Cd4Zn2SeTe5 (P1), Ag substituting for Cd (site 3 of 4), 1 in 8; optB88-vdW; theoretical largest gap near EF 0.284 eV; theoretical energy gap between occupied and unoccupied states 0.000 eV
S6SnZr2 (P-3m1); HSE06+D3; theoretical largest gap near EF 1.874 eV; theoretical energy gap between occupied and unoccupied states 1.874 eV
double perovskite CoLa2O6Pt, v_La[0], 40-atom cell; r2SCANh; theoretical largest gap near EF 0.506 eV; theoretical energy gap between occupied and unoccupied states 0.506 eV; total magnetic moment per cell 15 μB; highest spin magnetic moment among all atomic sites 3.014 μB
Be2SnSiAs4 (I-4), Ga substituting for Be (site 2 of 2), 1 in 10; HSE06; theoretical largest gap near EF 1.296 eV; theoretical energy gap between occupied and unoccupied states 0.000 eV
tugtupite (AlBeClNa4O12Si4), Cd_Na, 1 in 8; HSE06; theoretical largest gap near EF 3.604 eV; theoretical energy gap between occupied and unoccupied states 1.267 eV; total magnetic moment per cell 1 μB; highest spin magnetic moment among all atomic sites 0.270 μB
As3CaSrZn2 (P-1), Zn_Ca[0], 28-atom cell; HSE06; theoretical largest gap near EF 0.836 eV; theoretical energy gap between occupied and unoccupied states 0.836 eV
β-trilithium tantalate; HSE03; theoretical largest gap near EF 5.978 eV; theoretical energy gap between occupied and unoccupied states 5.978 eV; vs observed: smallest direct gap = 4.85 eV (diffuse reflectance)
Mg2ZnSSe2 (Cmc21), Cd substituting for Zn, 1 in 8; DD-PBE0; theoretical largest gap near EF 3.939 eV; theoretical energy gap between occupied and unoccupied states 3.939 eV